SevenNet-l3i5 (machine-learned potential) run on Mo2Al (P63/mmc) (remark: without LO-TO splitting) finished: highest-frequency Γ mode without LO–TO splitting = 333 cm^-1
HSE run on Nb2FePtSn2 (I-42d), (100)-plane biaxial strain: -3% (remark: without LO-TO splitting) finished: highest-frequency Γ mode without LO–TO splitting = 296 cm^-1
PET-OMAD-S (machine-learned potential) run on HfTaNbIr (F-43m) (remark: without LO-TO splitting) finished: highest-frequency Γ mode without LO–TO splitting = 211 cm^-1
PET-MAD-S 1.6 (machine-learned potential) run on SrPd (R-3m), lattice fixed to that of SrCu (remark: without LO-TO splitting) finished: highest-frequency Γ mode without LO–TO splitting = 256 cm^-1
PET-OMAD-S (machine-learned potential) run on TaNbCu3Al3 (P4mm), (001)-plane biaxial strain: +1.5% (remark: without LO-TO splitting) finished: highest-frequency Γ mode without LO–TO splitting = 324 cm^-1
r²SCAN run on Cu2MgGeTe4 (I-42m) (remark: without LO-TO splitting) finished: highest-frequency Γ mode without LO–TO splitting = 262 cm^-1
r²SCAN run on In4Al2NSbAs4 (Pm) (remark: without LO-TO splitting) finished: highest-frequency Γ mode without LO–TO splitting = 493 cm^-1
r²SCAN run on double perovskite barium indium tantalate (remark: without LO-TO splitting) finished: highest-frequency Γ mode without LO–TO splitting = 817 cm^-1
r²SCAN run on Mn2CSb (P63/mmc) (remark: without LO-TO splitting) finished: highest-frequency Γ mode without LO–TO splitting = 552 cm^-1
r²SCAN run on Lu2SnSe (R-3m) (remark: without LO-TO splitting) finished: highest-frequency Γ mode without LO–TO splitting = 171 cm^-1
r²SCAN run on AlGaP2O8 (Cm), lattice fixed to that of AlGaV2O8 (remark: without LO-TO splitting) finished: highest-frequency Γ mode without LO–TO splitting = 1173 cm^-1
r2SCAN+rVV10 run on Pb2As2STe4 (R3m) (remark: without LO-TO splitting) finished: highest-frequency Γ mode without LO–TO splitting = 229 cm^-1
GGA-PBEsol run on lanthanum disulfide (LaS2) (C2/m) (remark: without LO-TO splitting) finished: highest-frequency Γ mode without LO–TO splitting = 412 cm^-1
HSE run on HfIrCu (Cmcm), -1.6% biaxial strain in the (010) plane (remark: without LO-TO splitting) finished: highest-frequency Γ mode without LO–TO splitting = 249 cm^-1
GGA-PBEsol run on V2SiO5 (I41/amd), -3% uniaxial strain along [001] (remark: without LO-TO splitting) finished: highest-frequency Γ mode without LO–TO splitting = 967 cm^-1
optPBE-vdW run on Zr3As (Pm-3n) (remark: without LO-TO splitting) finished: highest-frequency Γ mode without LO–TO splitting = 235 cm^-1
r²SCAN run on HgSc2SeTe3 (P1), on the lattice of HgAl2SeTe3 (remark: without LO-TO splitting) finished: highest-frequency Γ mode without LO–TO splitting = 293 cm^-1
GGA-PBEsol run on Cd4SnSe5 (Imm2) (remark: without LO-TO splitting) finished: highest-frequency Γ mode without LO–TO splitting = 189 cm^-1
GGA-PBEsol run on NaAgCdGeO4 (I-4), lattice fixed to that of NaAgCdPbO4 (remark: without LO-TO splitting) finished: highest-frequency Γ mode without LO–TO splitting = 636 cm^-1
r²SCAN run on K3TeO3F3 (R3) (remark: without LO-TO splitting) finished: highest-frequency Γ mode without LO–TO splitting = 784 cm^-1
GGA-PBEsol run on TiNi2P2 (P-3m1) (remark: without LO-TO splitting) finished: highest-frequency Γ mode without LO–TO splitting = 396 cm^-1
r²SCAN run on Cr2Sn (I4/mmm) (remark: without LO-TO splitting) finished: highest-frequency Γ mode without LO–TO splitting = 344 cm^-1
PBEsol+D3(BJ) run on zinc-blende HgSe (F-43m), -0.5% uniaxial strain along [111] (remark: without LO-TO splitting) finished: highest-frequency Γ mode without LO–TO splitting = 137 cm^-1 [experimental value: unstrained HgSe (F-43m): highest zone-centre phonon = 133 cm⁻¹ (90 K, Raman scattering)]
HSE12 run on AgGa7 (Fm-3m) (remark: without LO-TO splitting) finished: highest-frequency Γ mode without LO–TO splitting = 162 cm^-1